First-principles data

According to GGA-PBEsol, chalcopyrite AgAlS2 in I-42d (+2.4% biaxial strain in the (001) plane, other dimensions held) has a calculated smallest valence-to-conduction band gap at the same k-point of 1.690 eV. In experiments on AgAlS2 (I-42d), the band gap is 3.19 eV (the energy of the direct band-edge exciton, at 300 K, by thermoreflectance spectroscopy, on a single crystal).
At the HISS+SOC level, Pb2Ge2S3Se in R-3m (on the lattice of Pb2Sn2S3Se) shows a calculated band gap of 0.77 eV.
According to HSEsol, CuCdAs in P6₃mc has a DOS near EF (about ±0.2 eV) of 0.031 states/eV per atom, a Voigt–Reuss–Hill shear modulus of 24.11 GPa, a Hill-averaged Young's modulus of 65.00 GPa, an elastic stiffness coefficient c11 of 134.1 GPa, an elastic stiffness coefficient c12 of 59.45 GPa and an elastic stiffness coefficient c13 of 39.41 GPa.
According to HSE, BaSrBeAs₂ in Cmc2₁ has a calculated smallest valence-to-conduction band gap at the same k-point of 0.947 eV.
At the MACE-MPA-0 (machine-learned potential) level, In₄RhCu in I422 shows a wavenumber of the lowest-lying optical phonon at the Brillouin zone centre (negative if imaginary) of 70.54 1/cm.
At the MACE-MPA-0 (machine-learned potential) level, Mg₂Hf₃Cu in P4/mmm (remark: without LO-TO splitting) shows a top zone-centre optical mode of 227 1/cm.
According to HSE06+D3(BJ), V₃S₂ in I4/mmm (at 1.5 gigapascals) has a cell volume per atom of 12.6 Å³ per atom.
At the DFT-LDA level, Sn₃Ge₈Pb in P3m1 shows an elastic stiffness coefficient c44 of 30.61 GPa, a Poisson's ratio from the Hill-averaged bulk and shear moduli of 0.241, a longitudinal sound speed in the polycrystalline material of 4.159 km s⁻¹, a transverse acoustic velocity vT in polycrystalline form of 2.429 km s⁻¹ and an elastic Debye temperature θD of 271.7 K.
At the PET-OMat-S (machine-learned potential) level, Cr₂FeAl in Pmmm (biaxially strained by +1.2% in the (001) plane) shows a cell volume per atom of 12.3 Å³ per atom.
According to GGA-PBEsol, Cs₂WO₂F₄ in C2/m has a mean electronic dielectric constant ε∞ of 2.748 and a static refractive index n(0) averaged over directions of 1.658.
At the r²SCAN level, Na₂Rh in Fm-3m (at 4 gigapascals) shows a calculated band gap of 0.00 eV.
At the DFT-LDA level, CaMgPt₂Al in I-4m2 (remark: doubtful: it includes the strain energy of another functional's geometry) shows an enthalpy of formation of -0.87 eV atom⁻¹.
At the HSE06+D3(BJ) level, La4TeSe3At4 in Cm shows a cell volume per atom of 37.6 Å³ per atom.
At the GGA-PBEsol level, Zn3S2Se in P3m1 (+3% biaxial strain in the (0001) plane) shows a calculated band gap of 1.44 eV.
At the r²SCAN level, In₃Al₃As₅Sb in Cm shows a cell volume per atom of 26.5 Å³ per atom.
According to GGA-PBEsol, BaPdAlGa in R3m has an enthalpy of formation of -0.54 eV atom⁻¹.
According to PET-MAD-S 1.6 (machine-learned potential), MoNAs in C2/m has a Voigt–Reuss–Hill shear modulus of 62.73 GPa, a Hill-averaged Young's modulus of 155.8 GPa, a Poisson's ratio from the Hill-averaged bulk and shear moduli of 0.242, a longitudinal sound speed in the polycrystalline material of 5.054 km s⁻¹, a transverse acoustic velocity vT in polycrystalline form of 2.949 km s⁻¹ and an elastic Debye temperature θD of 402.3 K.
At the PBEsol+DMFT level, In₃V₂NiSe₆ in P-62m shows a largest local d moment surviving at long times in the paramagnet of 1.094 Bohr magnetons, a maximum equal-time d-shell moment of 2.026 Bohr magnetons and an effective mass enhancement of 2.063.
At the r²SCAN level, YInSc2Te2 in P4mm (+1.6% biaxial strain in the (001) plane) shows a DOS near EF (about ±0.2 eV) of 0.871 states/eV per atom, an elastic strain energy of 3.077 meV/atom and an average in-plane normal stress (+ tensile, − compressive) of 1.326 GPa.
According to MACE-MPA-0 (machine-learned potential), NbTa2Ge2Si4 in C222 has an enthalpy of formation of -0.42 eV atom⁻¹.
At the PET-OMat-S (machine-learned potential) level, BaAgAu₂Ga in I-4m2 shows an elastic stiffness coefficient c44 of 14.08 GPa, a Poisson's ratio from the Hill-averaged bulk and shear moduli of 0.407, a longitudinal sound speed in the polycrystalline material of 2.752 km s⁻¹, a transverse acoustic velocity vT in polycrystalline form of 1.090 km s⁻¹ and an elastic Debye temperature θD of 126.2 K.
At the Hartree-Fock level, HfTe in I4₁md shows a cell volume per atom of 25.2 Å³ per atom.
According to r²SCAN, LaPd₂Si in R-3m (constrained to the LaPd₂Ga lattice) (remark: without LO-TO splitting) has a top zone-centre optical mode of 248 1/cm.
According to MACE-MPA-0 (machine-learned potential), SrMgBr₂ in R-3m (remark: without LO-TO splitting) has a top zone-centre optical mode of 162 1/cm.